crystal, space group, case, functional, remark, maximum zone-center phonon frequency (no LO-TO splitting) [1/cm], measured
LT-TiPtGe, -, uniaxial strain ∥ [001]: -1%, PBEsol, without LO-TO splitting, 252, -
BaZrAsPO8, Cm, "-2.4% biaxial strain in the (001) plane, other dimensions held", PBEsol, without LO-TO splitting, 1138, -
ilmenite-type LiNbO3, R-3, -0.5% biaxial strain in the (0001) plane, PBEsol, without LO-TO splitting, 778, "unstrained LiNbO3 (R-3): highest zone-centre phonon 738 cm⁻¹ (powder, Raman scattering)"
Cs2LiInCl6, P-3m1, "+1.5% uniaxial strain along [1-100], other dimensions held", r2SCAN, without LO-TO splitting, 340, "unstrained Cs2LiInCl6 (R-3m): highest zone-centre phonon 321 cm⁻¹ (powder, Raman)"
ordered Sn0.875Si0.125, No. 160, "+1.5% (11-20) biaxial strain, out-of-plane dimension fixed", r2SCAN, without LO-TO splitting, 312, -
HgZn3Se3Te, P3m1, -, PET-MAD-S 1.6 (machine-learned potential), without LO-TO splitting, 222, -
AuAgIn3Sn, No. 25, at 1.5 GPa, r2SCAN, without LO-TO splitting, 154, -
Zr2AuAs4, No. 115, -, r2SCAN, without LO-TO splitting, 221, -
ordered W0.75Mo0.25S0.75Se1.25, No. 156, -, r2SCAN+D3(BJ), without LO-TO splitting, 422, -
ordered Ge0.5Si0.5O2, No. 65, at 16 GPa, PBEsol, without LO-TO splitting, 943, -
Sr2CuO3, Immm, -, HSE06, without LO-TO splitting, 516, -
Zn3Al2S5Se, R3, -1% biaxial strain in the (0001) plane, r2SCAN, without LO-TO splitting, 441, -
MgSc2GeN4, No. 121, constrained to the MgSc2SiN4 lattice, r2SCAN+D3(BJ), without LO-TO splitting, 744, -
Ag2O3, Fdd2, "+3% uniaxial strain along [001], other dimensions held", PBEsol, without LO-TO splitting, 566, -
Ti3Ir2NiAl3, No. 189, +1.5% isotropic strain within the (0001) plane, r2SCAN, without LO-TO splitting, 363, -
TaMo2, Fd-3m, -, PBEsol, without LO-TO splitting, 370, -